Q: What does SG4 give for GaAlS$_2$Se in #8 (+0.5% biaxial strain parallel to (100))?
A: The V/N is 22.5 Å³/atom.

Task: estimate the PET-MAD-S 1.6 (machine-learned potential) result for BeO in P42/mnm.
Answer: V/N 7.1 Å³/atom
Experiment gives it a volume of 6.97 Å³/atom (diffraction).